Q: What does PBE+D3(BJ) give for the (10-10) facet of wurtzite germanium carbide (space group P63mc) (hydrogen-terminated film, 14.0 Å thick)?
A: The valence band maximum below the vacuum level is 4.4 eV.

Task: estimate the DFT-PBEsol result for a (100) surface slab of hafnium dioxide (≈8 Å thick, O → Se substitution at the outermost O sites).
Answer: valence band maximum below the vacuum level 5.7 eV

Q: What does revPBE give for the (010) facet of In3Al2GaP3As3 (space group Cm) (12.3 Å thick film)?
A: The valence band maximum below the vacuum level is 5.1 eV.

Q: What does DFT (LDA) give for the (001) facet of titania-II (9.8 Å thick film)?
A: The valence band maximum below the vacuum level is 7.3 eV.
When TiO2 (P42/mnm) is measured, the ionisation energy is 7.57 eV (single crystal, (001) face, UPS work function plus XPS valence-band edge).

Task: estimate the DFT-PBEsol result for the (11-20) surface of In4NP2As (space group R3m) (4.0 Å film).
Answer: valence band maximum below the vacuum level 5.4 eV

Q: What does WC give for the (100) facet of sodium zinc antimonide (space group P4/nmm) (8.8 Å thick film)?
A: The valence band maximum below the vacuum level is 3.2 eV.

Task: estimate the DFT (LDA) result for the (010) surface of Cs2KRbS6 (space group Cm) (7.6 Å film).
Answer: valence band maximum below the vacuum level 4.6 eV

Q: What does DFT-HSE06 give for the (010) surface of marcasite-type OsP2 (space group Pnnm) (14.7 Å film)?
A: The valence band maximum below the vacuum level is 5.9 eV.

Task: estimate the HSE06@PBE result for a free-standing 2D crystal of skippenite (Bi2Se2Te) (space group R-3m) (2 ML).
Answer: valence band maximum below the vacuum level 5.7 eV

Task: estimate the HSE06@PBE result for the (100) surface of TeSe (space group C2) (22.3 Å film).
Answer: valence band maximum below the vacuum level 5.4 eV

Task: estimate the DFT-HSE06 result for the (10-10) facet of wurtzite mercuric telluride (15.9 Å thick film).
Answer: valence band maximum below the vacuum level 5.3 eV
Experimentally, HgTe (F-43m) has an ionisation energy of 5.5 eV (photoelectric threshold).

Q: What does rev-vdW-DF2 give for a free-standing 2D crystal of SnGeSe2 (space group Pmc21) (2 ML) (remark: doubtful)?
A: The valence band maximum below the vacuum level is 4.9 eV.

Task: estimate the PBE+D3(BJ) result for a free-standing 2D crystal of BiInSb4Te9 (space group Cm) (2 ML) (remark: doubtful).
Answer: valence band maximum below the vacuum level 4.9 eV

Q: What does PBE+D3(BJ) give for a free-standing 2D crystal of Sb4Se3S3 (space group Pmn21) (thickness 1 layer) (remark: doubtful)?
A: The valence band maximum below the vacuum level is 5.3 eV.

Task: estimate the rev-vdW-DF2 result for a sheet of SnGeSeS.
Answer: valence band maximum below the vacuum level 5.0 eV

Q: What does HSEsol give for the (100) surface of CdHgTe2 (space group Pmn21) (9.2 Å film)?
A: The valence band maximum below the vacuum level is 5.8 eV.